First-principles data

SrTaO3 in Imma | DFT-LDA | volume 12.6 Å³ per atom
GeTiO4 in P21/c | DFT (PBEsol) | volume 9.9 Å³ per atom
Al3VO4Cl4 in Fmm2, on the lattice of Sc3VO4Cl4 | rVV10 (remark: without LO-TO splitting) | highest phonon wavenumber at q = 0 (without LO–TO splitting) 574 cm⁻¹
YTiNO2 in I212121 | DFT (PBEsol) (remark: without LO-TO splitting) | highest phonon wavenumber at q = 0 (without LO–TO splitting) 869 cm⁻¹
CaYZn2Ga4 in Amm2, on the lattice of CaYAu2Ga4 | HSE06 hybrid DFT | theoretical energy gap 0.00 eV
Sr4Mg2BiAsSb2 in Pm | DFT (PBEsol) | lowest optical phonon frequency at Γ (imaginary shown as negative) 49.28 cm⁻¹
FeIr2 in P-3m1 | DFT (PBEsol) | volume 13.2 Å³ per atom
LaIr2B2N in I4/mmm, +1.6% uniaxial strain along [001], other dimensions held | DFT-LDA | density of states N(E) averaged over approximately EF ± 0.2 eV 0.204 states/eV per atom | total energy per atom referenced to zero strain 3.572 meV per atom | tension-positive uniaxial stress 5.896 GPa
LaLuCu2O2Te2 in P4mm | WC (remark: doubtful: it includes the strain energy of another functional's geometry) | ΔEf -1.83 eV per atom
NaLi2BrI2 in I4/mmm | PET-MAD-S 1.6 (machine-learned potential) (remark: doubtful: the cell and its end members may not have kept one structure) | mixing enthalpy with respect to I4/mmm Na3BrI2 and I4/mmm Li3BrI2 2.448 meV per atom
Ta5Co in P2/m | DFT-LDA | magnetization M 0.08 Bohr magnetons per atom
PbS2 in Fd-3m | PET-OMat-S (machine-learned potential) | volume 27.0 Å³ per atom
ordered Al0.75Ga1.25SiO5 in P1 | DFT (PBEsol) (remark: doubtful: the cell isn't fully relaxed) | direction-averaged hole mass mh (harmonic mean) 2.850 mₑ | Voigt–Reuss–Hill shear modulus 73.94 GPa | E_Hill 188.3 GPa | highest Γ-point phonon frequency of the simulation cell 1059 cm⁻¹ | mixing enthalpy with respect to Pnnm Al2SiO5 and Pnnm Ga2SiO5 3.505 meV per atom | ν (Hill average) 0.274
MgAg2SiSe4 in I-42m, +1.5% uniaxial strain along [001] | rev-vdW-DF2 | theoretical energy gap 0.65 eV
MgPb4Te3SSe in Cm | DFT (PBEsol) | polycrystalline longitudinal sound velocity 3.242 km/s | transverse sound velocity vt of the polycrystalline aggregate 1.785 km/s | Debye temperature (elastic) 192.4 K
ordered PbGe0.5Si0.5O4 in C2/m | r2SCAN meta-GGA | theoretical energy gap 0.34 eV
CdAl4As4Te in R3m, on the lattice of CdAl4P4Te | optB86b-vdW | theoretical minimum direct band gap 1.107 eV
SrCu2O3 in Pmmn, -0.5% uniaxial strain along [001] | HSE06 hybrid DFT | density of states N(E) averaged over approximately EF ± 0.4 eV 0.232 states/eV per atom | total energy per atom referenced to zero strain 0.120 meV per atom | tension-positive uniaxial stress -0.518 GPa
ZrTiGe in I4/mmm | r2SCAN meta-GGA | calculated density 6.477 g/cc | ⟨dNN⟩ 2.737 Å | lattice parameter a 3.812 Å | unit-cell edge length c 14.94 Å | avg. NN distance at the Zr site (5 neighbors) 2.803 Å
Fe6Ir2RhAu3 in C2/m | r2SCAN meta-GGA | ΔEf -0.01 eV per atom
ferroelectric LiNbO3 in R3c, -0.5% biaxial strain in the (0001) plane | r2SCAN meta-GGA (remark: without LO-TO splitting) | highest phonon wavenumber at q = 0 (without LO–TO splitting) 891 cm⁻¹; vs measured: unstrained LiNbO3 (R-3): highest zone-centre phonon 738 cm⁻¹ (powder, Raman scattering)
CaRhMnSi2 in I-4m2 | DFT (PBEsol) | ΔEf -0.70 eV per atom
TaIrRhZn in I-4m2, +1.5% uniaxial strain along [001] | LAK | density of states N(E) averaged over approximately EF ± 0.2 eV 0.281 states/eV per atom | mean Fermi velocity ⟨vF⟩ 7.420 10⁵ m/s | total energy per atom referenced to zero strain 1.966 meV per atom | tension-positive uniaxial stress 2.643 GPa
K2BeO2 in I4/mmm | DFT-LDA | theoretical minimum direct band gap 2.780 eV
V4MoAl in P4/mmm | r2SCAN meta-GGA | phonon-limited basal-plane resistivity at 300 K 29.81 μΩ cm | 300 K lattice-scattering resistivity along c 53.55 μΩ cm | electron-phonon coupling strength λ 0.481 | electron mean free path (EMFP) at 300 K 3.983 nm
TiSi2C3 in P3m1, -3% uniaxial strain along [0001] | r2SCAN meta-GGA | mean transverse strain ε_trans 0.567 %
Ta3TiW4 in Cmmm | r2SCAN+D3(BJ)-ATM | ΔEf -0.04 eV per atom
TaTi3Co2 in Fmm2 | EAM (force field) (remark: doubtful: it relaxed to a cell whose proportions differ from the given one's by over 8%) | volume 15.6 Å³ per atom
FeRu3Si4 in Im-3m | r2SCAN meta-GGA | Voigt–Reuss–Hill shear modulus 115.5 GPa | E_Hill 303.8 GPa | highest Γ-point phonon frequency of the simulation cell 358.8 cm⁻¹ | mixing enthalpy with respect to Pm-3m FeSi and Pm-3m RuSi 50.82 meV per atom | ν (Hill average) 0.315 | polycrystalline longitudinal sound velocity 7.228 km/s
Cs2SrF4 in I4/mmm, at 4 GPa | HSE06 hybrid DFT | theoretical energy gap 7.97 eV
AlB2-type MnB2, +3.38% shear strain between [0001] and [11-20] | r2SCAN meta-GGA (remark: doubtful: the result may have an error that comes from the set-up or the analysis) | largest atomic spin magnetic moment 2.978 μ_B; vs measured: unstrained MnB2 (P6/mmm): ordered moment 2.6 μB (powder, for Mn, neutron diffraction)
HgAl2PbCl4 in C2/m, on the lattice of HgIn2PbCl4 | r2SCAN+SOC | density of states N(E) averaged over approximately EF ± 0.2 eV 0.154 states/eV per atom